Ni₂NbZrSi₄ (P4mm, tetragonal) was studied in revTPSS (remark: doubtful: it includes the strain energy of another functional's geometry), where its formation enthalpy equals -0.72 eV atom⁻¹. InCuPdZr (P4̄3m, cubic) was studied in mBEEF (remark: doubtful: it includes the strain energy of another functional's geometry), where its formation enthalpy equals -0.59 eV atom⁻¹. Sr2Ca2Sb2Se (I4/mmm) was studied in PBEsol, where its formation enthalpy equals -1.24 eV atom⁻¹. Pd₂Fr₂Br₃Cl₃ (R3̄m, rhombohedral) was studied in PBEsol, where its formation enthalpy equals -1.08 eV atom⁻¹. MoWO₆ (P3m1, trigonal) (P3m1 chemical order, 33% hetero-pairs) was studied in r²SCAN, where its formation enthalpy equals -2.19 eV atom⁻¹. Within OFR2, Si₃C₂ (I4̄m2, tetragonal) (remark: doubtful: it includes the strain energy of another functional's geometry) is found to have a formation enthalpy of 0.65 eV atom⁻¹. Within r²SCAN, BaHfTa2O8 (P-3m1) is found to have a formation enthalpy of -3.30 eV atom⁻¹. Within HSE06, Ga₅P₃Se₃ (Pmm2, orthorhombic) (remark: doubtful: it includes the strain energy of another functional's geometry) is found to have a formation enthalpy of -0.59 eV atom⁻¹. Within PET-OMat-S (machine-learned potential), BiAg₃Rb₂KSb (R3m, rhombohedral) is found to have a formation enthalpy of -0.28 eV atom⁻¹. Within PBEsol, Y2Ir6Al (C2/m) is found to have a formation enthalpy of -0.58 eV atom⁻¹. HgAu₂SiSSe₃ (Cm, monoclinic) was studied in r2SCAN+D3(BJ) (remark: doubtful: it includes the strain energy of another functional's geometry), where its formation enthalpy equals -0.20 eV atom⁻¹. Within PBEsol, CsCl-type LaSb (Pm-3m) is found to have a formation enthalpy of -1.02 eV atom⁻¹. In the lab, LaSb (Fm-3m) shows a formation enthalpy of -261.1 kJ/mol (300 K, direct-reaction isoperibol calorimetry).